## trigonal Ba3FeTa2O9 (space group P-3m1), -3% isotropic strain within the (0001) plane
CHGNet 0.3.0 (machine-learned potential) results
mean atomic volume: 14 A^3/atom

## rhombohedral Ga2AlB2P5 (space group R3m), R3m site ordering, fraction of unlike pairs = 43%
DFT (PBEsol) results
mean atomic volume: 17 A^3/atom

## monoclinic ZrVMo2N4 (space group P2/m), P2/m site ordering, fraction of unlike pairs = 22%
DFT (PBEsol) results
mean atomic volume: 10 A^3/atom

## orthorhombic CaMg2NiSe4 (space group Fmmm)
DFT (PBEsol) results
remark: doubtful: it relaxed to a cell whose proportions differ from the given one's by over 8%
mean atomic volume: 20 A^3/atom

## Ca2CdPBi (space group Cmc21), -0.75% uniaxial strain along [100]
SevenNet-l3i5 (machine-learned potential) results
remark: doubtful: it relaxed to a cell whose proportions differ from the given one's by over 8%
mean atomic volume: 27 A^3/atom

## Mg6ZnAl (space group Cmmm), P4/mmm order
MACE-MPA-0 (machine-learned potential) results
mean atomic volume: 21 A^3/atom

## Mn2IrCo2PdGa2 (space group P-4m2), at 8 GPa
SevenNet-l3i5 (machine-learned potential) results
mean atomic volume: 13 A^3/atom

## tetragonal Al7AsSb6 (space group I-4m2)
PET-OMat-S (machine-learned potential) results
mean atomic volume: 29 A^3/atom

## ZnGa6Al (space group P4/mmm), at 10 GPa
MS2 results
mean atomic volume: 15 A^3/atom

## PdAu2 (space group C2/m), -3.6% uniaxial strain along [010]
MACE-MPA-0 (machine-learned potential) results
mean atomic volume: 17 A^3/atom

## monoclinic ordered RbK0.5Na0.5CuP (space group Pm)
PET-OMat-S (machine-learned potential) results
mean atomic volume: 27 A^3/atom

## tetragonal Cs3CrO8 (space group I-42m)
revTPSS results
mean atomic volume: 18 A^3/atom

## monoclinic ordered Hf0.25Zr0.75N (space group C2/m), under uniaxial strain of -0.75% in the [100] direction
DFT (PBEsol) results
mean atomic volume: 12 A^3/atom

## cubic HgAt (space group Fm-3m)
hybrid DFT (HSE06) results
mean atomic volume: 36 A^3/atom

## tetragonal Pt5NiPdSi2 (space group I-4m2)
DFT (PBEsol) results
mean atomic volume: 16 A^3/atom

## orthorhombic CdCuMg2O4 (space group Pmm2)
vdW-DF-cx results
remark: doubtful
mean atomic volume: 11 A^3/atom

## monoclinic ordered Zr0.25Ti0.75Se3 (space group Cm)
HSE06+D3 results
mean atomic volume: 22 A^3/atom

## monoclinic Gd3SbO3 (space group C2/m), pressurized to 10 GPa
DFT (PBEsol) results
remark: not the ground state
mean atomic volume: 17 A^3/atom
experiment: Gd3SbO3 (C2/m) at ambient pressure: volume = 19.30 Å³/atom (293 K, diffraction)

## monoclinic C6H10F6N2Si (space group P2/c), pressurized to 4 GPa
PET-MAD-S 1.6+D3(BJ) (machine-learned potential) results
mean atomic volume: 8 A^3/atom
experiment: C6H10F6N2Si (P2/c) at ambient pressure: volume = 9.40 Å³/atom (100 K, diffraction)

## WRh (space group Pmma)
DFT (PBEsol) results
mean atomic volume: 14 A^3/atom

## BaNb3O8 (space group C2/m)
DFT (r2SCAN) results
mean atomic volume: 17 A^3/atom

## tetragonal Ag2NiAu (space group P4/mmm), pressurized to 4.5 GPa
TPSS results
mean atomic volume: 15 A^3/atom

## monoclinic Ga2Al2N3P (space group Cm)
DFT (PBEsol) results
mean atomic volume: 13 A^3/atom

## CH4N2Se (space group Pnma)
r2SCAN+D3(BJ) results
mean atomic volume: 12 A^3/atom